Calculated properties

- In6 S2 Se3 Te1, 2D form: DFT-r2SCAN calculated largest gap near E<sub>F</sub> 1.880 eV, calculated HOMO-LUMO gap 1.880 eV
- β-B<sub>3</sub>Si: B3PW91 calculated largest gap near E<sub>F</sub> 2.480 eV, calculated HOMO-LUMO gap 2.480 eV [measured: band gap = 2.0 eV (diffuse reflectance)]
- Pb3 Se2 Te1 in P2/m, No. 10, neutral Pb monovacancy (V<sub>Pb</sub>) (site 4 of 4), 24-atom cell: DFT-HSE06 calculated largest gap near E<sub>F</sub> 0.867 eV, calculated HOMO-LUMO gap 0.000 eV
- Ge2 N8 Si3 Zr1 in Cc, No. 9, neutral Si-on-Ge antisite (Si<sub>Ge</sub>) (site 2 of 2), 28-atom cell: TASK calculated largest gap near E<sub>F</sub> 4.200 eV, calculated HOMO-LUMO gap 4.200 eV
- In1 N4 Sc2 Y1 in Pmmm, No. 47: DFT-HSE06 calculated largest gap near E<sub>F</sub> 1.722 eV, calculated HOMO-LUMO gap 1.722 eV
- Cl4 Cs2 O2 Os1 in I4/mmm, No. 139: optB88-vdW calculated largest gap near E<sub>F</sub> 1.747 eV, calculated HOMO-LUMO gap 1.747 eV
- Cs2 O13 V5 in I4mm, No. 107, neutral O monovacancy (v<sub>O</sub>) (site 3 of 4), 40-atom cell: DFT-HSE06 (remark: doubtful) calculated largest gap near E<sub>F</sub> 2.043 eV
- Al1 In6 Sb7 in Imm2, No. 44: DFT-HSE06 calculated largest gap near E<sub>F</sub> 0.499 eV, calculated HOMO-LUMO gap 0.499 eV